* indium(I) chloride (space group Cmcm): DFT-HSE06 calculated band gap E_g 1.5 eV
* Cd4Se3S (space group P-43m): DFT-r2SCAN calculated band gap E_g 1.1 eV
* PtGe2Te2I4 (space group P-3m1): DFT-HSE06 calculated band gap E_g 0.9 eV
* NaBa3GaAs2Te2 (space group P21/c): DFT-HSE06 calculated band gap E_g 1.6 eV
* Ca5Zn7Mo6O30 (space group P1): DFT-r2SCAN calculated band gap E_g 1.8 eV
* Ti3GeO8 (space group P-4m2): DFT-r2SCAN calculated band gap E_g 2.4 eV
* Tl4RhRu3O14 (space group Pmna): DFT-HSE06 calculated band gap E_g 0.0 eV
* CaHgMo2O8 (space group P21/c): DFT-HSE06 calculated band gap E_g 4.1 eV
* Al3AsP2 (space group Cmc21): DFT-HSE06 calculated band gap E_g 2.6 eV
* CsLi4BaSrLaAl12N16 (space group I-4): DFT-HSE06 calculated band gap E_g 3.7 eV
* bismuth pyrotitanate (space group P41212): DFT-HSE06 calculated band gap E_g 3.8 eV; vs experiment: Bi2Ti2O7 (Fd-3m): band gap 3.0 eV
* Pt3Te5Se (space group P31m): r²SCAN+rVV10 calculated band gap E_g 0.0 eV
* Al15Ti8IrO40 (space group P1): DFT-HSE06 calculated band gap E_g 2.9 eV
* Ga3F8 (space group Cc): DFT-r2SCAN calculated band gap E_g 0.7 eV
* MgZnGa2Al2Te2Se6 (space group P1): DFT-HSE06 calculated band gap E_g 2.7 eV
* BaSrZnTeO6 (space group P42/nnm): r²SCAN+rVV10 calculated band gap E_g 1.9 eV
* BaThAs2 (space group R-3m): DFT-HSE06 calculated band gap E_g 0.7 eV
* Ba2Ca3Si2N6 (space group C2/m): DD-r²SCANH with spin-orbit coupling calculated band gap E_g 3.2 eV
* Ge4Se3S (space group R-3m), start: r²SCAN: GW (G0W0 from r²SCAN) calculated band gap E_g 0.5 eV; vs experiment: GeS0.25Se0.75 (alloy, Pnma): band gap 1.27 eV (nanostructure, diffuse reflectance)
* Ba7Sr6Hg(O2)14 (space group P-1): DD-r²SCANH with spin-orbit coupling calculated band gap E_g 4.7 eV
* KXe34Cl (space group P-6m2): DFT-HSE06 calculated band gap E_g 2.2 eV
* Na2Mn2Si2O7 (space group P21/c): r²SCAN+U calculated band gap E_g 2.9 eV
* FeCo5Rh2 (space group Amm2): DFT-r2SCAN calculated band gap E_g 0.0 eV
* tin arsenide (space group P63/mmc): r²SCAN+rVV10 calculated band gap E_g 0.0 eV